Ti3O7H2 (No. 12) / revPBE+D3 / volume: 11.6 Å³/atom [experiment: volume 11.31 Å³/atom (300 K, diffraction)]
Pr2Te4O11 (No. 15) / PBE+D3 / volume: 15.5 Å³/atom [experiment: volume 14.89 Å³/atom (diffraction)]
Pb3Sc5 (No. 193) / PBE0 / volume: 24.1 Å³/atom [experiment: volume 23.90 Å³/atom (diffraction)]
defect chalcopyrite In2CdTe4 / DFT-HSE06 / volume: 36.4 Å³/atom [experiment: volume 34.10 Å³/atom (diffraction)]
orthorhombic PtSi / rev-vdW-DF2 / volume: 15.3 Å³/atom [experiment: volume 14.79 Å³/atom (diffraction)]
alpha-MoSi2 (No. 139) / PBE0 / volume: 13.2 Å³/atom [experiment: volume 13.42 Å³/atom (diffraction)]
rocksalt NaCl (No. 225) / B3LYP / volume: 23.1 Å³/atom [experiment: volume 22.43 Å³/atom (diffraction)]
stannite SnZnCu2Se4 / DFT-PBEsol / volume: 22.6 Å³/atom [experiment: volume 22.93 Å³/atom (diffraction)]
cubic W2ZrO8 (No. 198) / HSEsol / volume: 17.4 Å³/atom [experiment: volume 17.44 Å³/atom (diffraction)]
AlTi2C MAX phase (No. 194) / DFT (LDA) / volume: 13.3 Å³/atom
Cu2CdSiS4 (Pmn21) / DFT-r2SCAN / volume: 19.1 Å³/atom [experiment: volume 19.24 Å³/atom (diffraction)]
RbH3Se2O6 (No. 19) / vdW-DF2 / volume: 14.8 Å³/atom [experiment: volume 13.84 Å³/atom (diffraction)]
covellite CuS / HSE06+D3 / volume: 16.4 Å³/atom [experiment: volume 16.96 Å³/atom (295 K, diffraction)]
hcp Mg (P63/mmc) / SCAN / volume: 22.5 Å³/atom [experiment: volume 23.79 Å³/atom (diffraction)]
L12 IrMn3 / SCAN / volume: 13.5 Å³/atom
rocksalt LaTe / r2SCAN+rVV10 / volume: 33.7 Å³/atom [experiment: volume 33.32 Å³/atom (diffraction)]
Ba4Ag3Ge20 (Pm-3n) / rVV10 / volume: 25.3 Å³/atom [experiment: volume 23.59 Å³/atom (diffraction)]
Zn3P2S8 (P-4n2) / RPBE / volume: 23.5 Å³/atom [experiment: volume 21.31 Å³/atom (diffraction)]
Ag2NbS8P2 (No. 62) / rev-vdW-DF2 / volume: 21.1 Å³/atom [experiment: volume 20.92 Å³/atom (diffraction)]
Sn2Ga2S5 (No. 33) / revPBE+D3 / volume: 22.4 Å³/atom [experiment: volume 23.33 Å³/atom (diffraction)]
rocksalt LaSb / LAK / volume: 37.1 Å³/atom [experiment: volume 34.35 Å³/atom (diffraction)]
Pb3Y5 (No. 193) / B3LYP / volume: 30.2 Å³/atom
B2 ZrCo (Pm-3m) / DFT-HSE06 / volume: 17.0 Å³/atom [experiment: volume 16.29 Å³/atom (diffraction)]
hexagonal P4O10 / vdW-DF2 / volume: 14.7 Å³/atom [experiment: volume 14.59 Å³/atom (diffraction)]
rocksalt SrSe (No. 225) / r2SCANh / volume: 30.8 Å³/atom [experiment: volume 30.23 Å³/atom (diffraction)]
β-AlK3F6 / PET-MAD (a learned potential that was trained on r2SCAN), at its own relaxed structure and not DFT's / volume: 15.0 Å³/atom
lacunar spinel V4AlS8 (No. 216) / rVV10 / volume: 17.6 Å³/atom
hcp Y (P63/mmc) / B3LYP / volume: 34.2 Å³/atom [experiment: volume 33.18 Å³/atom (diffraction)]
sellaite (MgF2) / HSEsol / volume: 10.7 Å³/atom [experiment: volume 10.88 Å³/atom (diffraction)]
LaIn3 (Pm-3m) / PBE+D3 / volume: 26.4 Å³/atom
KOH (No. 14) / MACE-MPA-0 (a learned potential that was trained on PBE), at its own relaxed structure and not DFT's / volume: 14.5 Å³/atom [experiment: volume 14.04 Å³/atom (diffraction)]
KNbO3 (Pm-3m) / optB88-vdW / volume: 12.9 Å³/atom [experiment: KNbO3 (P4mm): volume 12.98 Å³/atom (diffraction)]